First-principles data

Calculations on the (010) facet of titanium monosilicide (space group No. 65) (4.1 Å thick film) with DFT-PBE yield a workfunction of 3.62 eV.
With DFT-PBE, we obtain for the (010) facet of WSiGe (space group No. 59) (12.1 Å thick film) a workfunction of 4.48 eV.
Calculations on the (11-20) surface of CoRhAl4 (space group R-3m) (4.1 Å film) with DFT-PBE yield a workfunction of 4.31 eV.
Calculations on the (10-10) facet of CaGa<sub>2</sub> (space group No. 194) (3.8 Å thick film) with DFT-r2SCAN yield a workfunction of 3.25 eV.
With DFT (LDA), we obtain for the (11-20) facet of CrMoCN (space group No. 156) (5.6 Å thick film) (remark: doubtful) a workfunction of 4.65 eV.
With DFT-PBEsol, we obtain for the (001) facet of pyrite-type palladium diselenide (9.3 Å thick film) a workfunction of 4.92 eV. When PdSe2 (puckered pentagonal layered, Pbca) is measured, the work function is 4.88 eV (film, 20 layers, Kelvin probe force microscopy).
With DFT-PBE, we obtain for the (101) facet of D0c Pt<sub>3</sub>Al (4.5 Å thick film) a workfunction of 5.28 eV.
Calculations on the (11-20) facet of hcp yttrium (space group No. 194) (3.6 Å thick film) with DFT-PBEsol yield a workfunction of 2.84 eV. Measurements on Y (hcp, P63/mmc) find a work function of 3.1 eV (polycrystal).
Calculations on the (001) surface of rock-salt ScSe (space group Fm-3m) (5.4 Å film) with DFT-PBEsol yield a workfunction of 3.47 eV.
Calculations on the (11-20) facet of CuPt-ordered InGaSb<sub>2</sub> (6.6 Å thick film) with DFT (LDA) yield a workfunction of 4.83 eV.
With DFT (LDA), we obtain for the (11-20) facet of GeSi<sub>3</sub>C<sub>3</sub>Sn (space group No. 156) (5.0 Å thick film) a workfunction of 4.78 eV.
Calculations on bismuth replacing tin (next to 3 S and 3 Se) in a sheet of Sn<sub>3</sub>S<sub>2</sub>Se<sub>4</sub> (1-in-9 replacement) with revTPSS yield a workfunction of 6.07 eV.
With DFT (LDA), we obtain for the (100) facet of Co<sub>2</sub>NiSi<sub>6</sub> (space group No. 71) (3.8 Å thick film) a workfunction of 4.87 eV.
With DFT-PBE, we obtain for a thin (110)-oriented layer of VFe (around 10 angstroms thick, outermost vanadium swapped out for aluminum) a workfunction of 4.69 eV.
With DFT-PBEsol, we obtain for the (100) facet of V<sub>3</sub>B<sub>2</sub> (space group No. 127) (11.4 Å thick film) a workfunction of 4.18 eV.
With rev-vdW-DF2, we obtain for an ultrathin sheet of HfSeTe (space group No. 156) (2L) (remark: doubtful) a workfunction of 4.97 eV.
With PBE+D3(BJ), we obtain for the (010) facet of GeSiC (space group No. 44) (6.8 Å thick film) a workfunction of 4.81 eV.
With DFT (LDA), we obtain for the (100) surface of Ni3Sn (space group Pmmn) (10.5 Å film) a workfunction of 5.06 eV.
With DFT-r2SCAN, we obtain for a (010) film of Fe2Co (about 8 Å thick ({110} on the underlying cubic axes)) a workfunction of 4.97 eV.
With DFT (LDA), we obtain for a thin (111)-oriented layer of rhodium (around 11 Å in thickness) a workfunction of 5.57 eV.
Calculations on the (11-20) surface of Nb2C (space group P-3m1) (7.8 Å film) with DFT-PBEsol yield a workfunction of 3.47 eV.
Calculations on the (110) surface of Ti2RuAl (space group P4/mmm) (8.8 Å film) with DFT-PBE yield a workfunction of 4.51 eV.
With DFT-PBEsol, we obtain for the (110) facet of VCoSi (space group No. 216) (7.6 Å thick film) a workfunction of 4.49 eV.
With DFT-PBEsol, we obtain for the (11-20) facet of B<sub>3</sub>N<sub>2</sub>P (space group No. 156) (8.3 Å thick film) a workfunction of 4.59 eV.